## ZrCoAs (P6₃mc, #186)
r²SCAN results
atomic volume: 16 Å3/atom

## CaAuSb (F-43m, #216)
HSE06 results
ρ: 7.69 g/cm3

## HgAu₂SnTe₄ (Pc, #7)
r²SCAN+rVV10 results
E_form: -0.1 eV per atom

## MnVO4 (P-1)
GGA-PBE results
max. atomic moment: 2.93 μB
J_s: 0.00 T
energy of the lowest non-ferromagnetic order relative to the ferromagnetic state: -67 meV per magnetic atom

## Ta5ReB4 (P4/m)
GGA-PBE results
atomic volume: 12 Å3/atom

## CaAl₂P₂ (R-3m, #166)
r²SCAN results
atomic volume: 21 Å3/atom

## LiO₂ (lithium superoxide) (I4/mmm, #139)
r²SCAN+rVV10 results
atomic volume: 10 Å3/atom
measured: LiO2 (Fm-3m): volume = 8.59 Å³/atom (diffraction)

## Gd3Pd6Si4 (Cmmm)
r²SCAN results
remark: the magnetic order is undecided
max. atomic moment: 7.11 μB
J_s: 0.00 T
modulus of the electron spin polarization P(E_F): 0.0 %
energy of the lowest non-ferromagnetic order relative to the ferromagnetic state: -1 meV per magnetic atom

## CsTcO(OH)F2 (P21/m)
r²SCAN results
ρ: 4.45 g/cm3
energy above the convex hull of competing phases: 45 meV per atom
cohesive energy E_c: 4.45 eV per atom

## Nd₂MgMo₂O₁₀ (P2₁/c, #14)
r²SCAN+rVV10 results
E_form: -2.8 eV per atom

## BaSiN₂ (C2/c, #15)
r²SCAN+rVV10 results
modulus of rigidity: 33 GPa
Young's modulus (Y): 88 GPa

## Sr4Mn2Mo2O11 (P1)
r²SCAN+U results
magnetic moment per atom: 0.0 μ_B/atom

## BaHfF₆ (barium hexafluorohafnate) (Cmme, #67)
HSE06 results
calculated min. direct gap: 9.58 eV

## TlLa2MnS5 (I4/mcm)
r²SCAN results
E_form: -1.7 eV per atom

## ZnBe₅N₄ (P3m1, #156)
r²SCAN results
E_form: -1.0 eV per atom

## ReZn (R-3m)
r²SCAN results
E_form: 0.1 eV per atom

## Ba2VWO6 (R-3m)
r²SCAN+U results
ρ: 7.25 g/cm3
energy above the convex hull of competing phases: 50 meV per atom

## Ra₂TaMoO₆ (Fm-3m, #225)
r²SCAN results
magnetic moment per atom: 0.0 μ_B/atom

## Li₅SrO₂N (P6₃/mmc, #194)
r²SCAN results
magnetic moment per atom: 0.0 μ_B/atom

## K₄MgTe₃O₁₂ (R-3m, #166)
r²SCAN results
E_form: -1.6 eV per atom

## Cs₂Se (cesium selenide) (Fm-3m, #225)
r²SCAN+rVV10 results
E_form: -1.3 eV per atom

## Lu4P2S3 (Cm)
r²SCAN results
magnetic moment per atom: 0.0 μ_B/atom

## MgCdTe2 (I-42d)
GGA-PBE results
E_form: -0.7 eV per atom

## NiBe₅ (F-43m, #216), ISPIN = 1
r²SCAN results
bulk modulus K: 149 GPa